[MACE-MPA-0 (machine-learned potential)] Cu₄C₄N₄TeSeS₂ (space group Cm): volume = 19.7 Å³ per atom
[DFT (r2SCAN)] platinum palladium silicide (PtPdSi₂) (space group Pmc2₁), (010) slab, 18.0 Å thick layer: average nearest-neighbor distance ⟨d_NN⟩ = 2.407 Å, film thickness (nucleus to nucleus) = 16.87 Å, separation of the closest pair of atoms = 2.370 Å
[DFT (PBEsol)] B1 AmP: cell length a = 5.632 Å, theoretical density = 10.19 g/cm³, average nearest-neighbor distance ⟨d_NN⟩ = 2.816 Å, separation of the closest pair of atoms = 2.816 Å; vs lab value: a = 5.711 Å
[hybrid DFT (HSE06)] ordered Si₀.₅Sn₀.₅ (space group P6₃mc), (112̄0) slab, 8.4-Å-thick slab passivated with hydrogen: calculated direct gap E_g,dir = 2.404 eV
[LAK] Al₂BAs₃ (space group Imm2) (remark: doubtful: it includes the strain energy of another functional's geometry): heat of formation = -0.27 eV atom⁻¹
[r²SCAN+SOC] V₃Mo₂Ru intermetallic (space group P4/mmm), (110) slab, 6.4 Å thick layer: E_vac − E_F = 4.75 eV
[DFT (PBEsol)] IrCoGa₂ intermetallic (space group Fm3̄m): cell length a = 5.891 Å
[DFT (r2SCAN)] Tl2HgSe2 (space group Pbam), (010) surface, 5.7 Å film: E_vac − E_VBM = 5.04 eV
[MACE-MPA-0+D3(BJ) (machine-learned potential)] CuAlSeTe (space group Cc), (010) slab, 12.2 Å thick layer: surface energy per unit area = 0.55 J/m²
[DFT (PBEsol)] ordered MgSe₀.₅S₀.₅ (space group P4̄m2): Hill shear modulus = 16.47 GPa, Young's modulus (Voigt–Reuss–Hill average) = 44.77 GPa, enthalpy of mixing ΔH_mix from the F4̄3m end members MgSe and MgS = 7.051 meV/atom, Poisson's ratio ν_H in the Hill approximation = 0.359, speed of sound (longitudinal, polycrystalline) = 5.238 km/s, transverse elastic wave velocity in the polycrystal = 2.456 km/s
[DFT (PBEsol)] In₂NP (space group Cm), neutral P vacancy defect (Vac_P) (site 2 of 3), 36-site supercell: calculated HOMO-LUMO gap = 0.000 eV
[PET-OMat-S (machine-learned potential)] Mg₃AuZn₂ intermetallic (space group P4/mmm), (110) slab, 4.7 Å thick layer: surface energy per unit area = 0.68 J/m²